{"compound": "Hf5WMo2N8", "space_group": "Pm", "method": "rVV10", "calculated energy gap [eV]": 0.0}
{"compound": "MoPb2", "space_group": "P6422", "system": "(0001) surface, 7.6 Å film", "method": "revPBE", "calculated energy gap [eV]": 0.0}
{"compound": "W2MoO9", "space_group": "Cmmm", "method": "DFT-LDA", "calculated energy gap [eV]": 0.2}
{"compound": "sodium metaniobate (NaNbO3)", "space_group": "R3c", "method": "HSE06@PBE", "calculated energy gap [eV]": 4.6, "expt.": "NaNbO3 (perovskite, Pbcm): band gap = 3.3 eV"}
{"compound": "CuZnSn(110) slab", "space_group": "Fmmm", "system": "9.1 Å thin film", "method": "DFT (PBE)", "calculated energy gap [eV]": 0.0}
{"compound": "LaCu3Pt2", "space_group": "P6/mmm", "method": "DFT (PBE)", "calculated energy gap [eV]": 0.0}
{"compound": "WSSe", "space_group": "Cm", "method": "DFT (PBE)", "calculated energy gap [eV]": 0.9, "expt.": "WSSe (P3m1): optical gap = 1.89 eV (film, 1 layer, 4 K, reflectance contrast and photoluminescence)"}
{"compound": "Hf2ZrSe6", "space_group": "C2/m", "method": "PBE+D3(BJ)", "calculated energy gap [eV]": 0.2}
{"compound": "SnGe", "space_group": "R-3m", "system": "(11-20) surface, 6.6 Å film, hydrogen-capped", "method": "r2SCAN meta-GGA", "calculated energy gap [eV]": 1.0}
{"compound": "PbCdTe2", "space_group": "R3m", "system": "atomically thin sheet, number of layers: 2", "method": "PBE+D3(BJ)", "calculated energy gap [eV]": 0.8}
{"compound": "periclase (magnesium monoxide)", "system": "(001)-oriented surface, 8.3 Å thin film", "method": "DFT-LDA", "calculated energy gap [eV]": 3.7, "expt.": "bulk MgO (rock salt, Fm-3m): band gap = 7.7 eV"}
{"compound": "indium monobromide (InBr)", "space_group": "Cmcm", "system": "atomically thin sheet, 1 monolayer", "method": "HSE06@PBE", "calculated energy gap [eV]": 3.2, "expt.": "InBr (Cmcm): band gap = 2.13 eV (an indirect exciton gap, at 2 K, by wavelength-modulated absorption, on a single crystal)"}
{"compound": "MgScAlO4", "space_group": "R3m", "system": "(11-20) surface, 4.9 Å film", "method": "HSE06 hybrid DFT", "calculated energy gap [eV]": 4.7}
{"compound": "LiBeP(100) slab", "space_group": "P4/nmm", "system": "5.4 Å thin film", "method": "HSE06@PBE", "calculated energy gap [eV]": 1.5}
{"compound": "Pd2Ni3", "system": "slab model of the (100) surface, thickness ≈ 7 Å, indexed as {211} in the underlying cubic cell", "method": "PW91", "calculated energy gap [eV]": 0.0}
{"compound": "copper antimony disulphide (CuSbS2)", "space_group": "Pnma", "system": "(100)-oriented surface, 12.0 Å thin film", "method": "DFT (PBEsol)", "calculated energy gap [eV]": 0.3, "expt.": "bulk CuSbS2 (Pnma): band gap = 1.5 eV"}